DFT results

## Ca4SmO(BO3)3 (samarium calcium oxoborate) (space group Cm)
r2SCAN results
remark: 4f moments left out
magnetic moment per atom: 0.00 μB per atom

## ClNZn2 (space group Ima2)
HSE06 results
calculated direct band gap: 3.26 eV
measured: ClNZn2 (Pna21): band gap 3.21 eV

## GeLaS4Tl (space group P21)
r2SCAN results
E_form: -1.24 eV atom⁻¹

## CaMgCdN2 (space group P3m1)
r2SCAN results
electron band mass: 0.16 mₑ

## AuSe6Cl2 (space group P-1)
r2SCAN, from the Fermi surface results
direction-averaged plasma frequency: 2.18 eV

## SrCoSi3 (space group I4mm), compare: mixture
PBEsol against the same mixture results
energy above the competing phase assemblage at the GGA-PBEsol level: 51 meV per atom

## LiBaF3 (barium lithium fluoride) (space group Pm-3m)
HSE06, on the structure from r2SCAN, of the electrons alone, at long wavelengths results
n_HSE06: 1.561
HSE06-calculated refractive-index anisotropy Δn: 0.000
measured: refractive index 1.64 (at 193 nm)

## O2SbY2 (space group I4/mmm)
r2SCAN results
magnetic moment per atom: 0.00 μB per atom

## CdI2-type platinum(IV) oxide
r2SCAN+rVV10 results
V/N: 11.3 A^3/atom

## H6SrV2 (space group P6/mmm)
r2SCAN results
highest zone-centre vibrational wavenumber excluding the longitudinal-optical (LO) shift: 1506 cm⁻¹
min. optical phonon freq.: 135 cm⁻¹
vibrational frequency of hydrogen moving in phase with its own copies: 1188 cm⁻¹

## La3Te4 (space group I-43d)
PBEsol, quasi-harmonic to first order results
mean linear CTE (300–1000 K, PBEsol): 15.7 10⁻⁶/K
direction-averaged linear CTE at 300 K from PBEsol: 15.2 10⁻⁶/K
average Grüneisen parameter at 300 K (PBEsol): 1.96
thermal pressure coefficient αK_T at 300 K (PBEsol): 2.63 MPa/K
measured: Grüneisen parameter 1.76 (295 K, experimental thermodynamic value from Delaire et al. 2009)

## Ge23Si4 (space group Fd-3m)
r2SCAN, of the electrons alone, at long wavelengths results
refractive index (RI): 3.920
birefringence: 0.000